Simulation summary

Task: estimate the GGA-PBEsol result for C3Si3N8 (space group P-6).
Answer: average volume per atom 8.2 Å³/atom

Task: estimate the PET-OMat-S (machine-learned potential) result for MgV3N (space group Pm-3m).
Answer: average volume per atom 12.9 Å³/atom

Task: estimate the LAK result for HfAu2 (space group I4/mmm).
Answer: average volume per atom 19.1 Å³/atom

Task: estimate the rigid-ion Morse (force field) result for β-quartz GeO2 (space group P6222).
Answer: average volume per atom 17.1 Å³/atom
Experiment gives GeO2 (P42/mnm) a volume of 9.20 Å³/atom (diffraction).

Task: estimate the rMS-RPBEl result for La3GeN (space group Pm-3m).
Answer: average volume per atom 25.3 Å³/atom

Q: What does GGA-PBEsol give for Ti3GaN2 (space group P6_3/mmc) (at p = 2.5 GPa)?
A: The average volume per atom is 11.4 Å³/atom.

Q: What does GGA-PBEsol give for MnNi2 (space group Pnma)?
A: The average volume per atom is 10.8 Å³/atom.

Task: estimate the HSE06+D3(BJ) result for InGaSeTe (space group P-6m2).
Answer: average volume per atom 28.2 Å³/atom